Simulation summary

Crystal & Space group & System & Theory & Remark & Computed band-gap energy [eV] & expt. \\
\hline
HfNbO4 & Pc, monoclinic & - & DFT-PBE & - & 0.00 & - \\
Sn$_2$SSe$_3$ & - & free-standing 2D crystal & DFT-r2SCAN & - & 1.11 & - \\
MgBe3O4 & Cm & (010) surface, 5.7 Å film & HSE06@PBE & - & 5.74 & - \\
SnSe$_2$ & Fd-3m & - & HSE06@PBE & - & 0.95 & SnSe2 (phase not stated): band gap = 1.0 eV (single crystal, indirect) \\
Li$_2$O & Fm-3m & (111) facet, 7.9 Å film & DFT (LDA) & - & 3.39 & bulk Li2O (Fm-3m): band gap = 8.0 eV \\
MgSbSe3 & - & sheet & PBE0@PBE & - & 2.55 & - \\
ScGe2SbS5 & P3m1 & sheet, 2 layers & optB88-vdW & doubtful & 0.00 & - \\
Ge2SiC & P3m1 & (11-20) surface, 5.4 Å film & DFT-PBEsol & - & 0.00 & - \\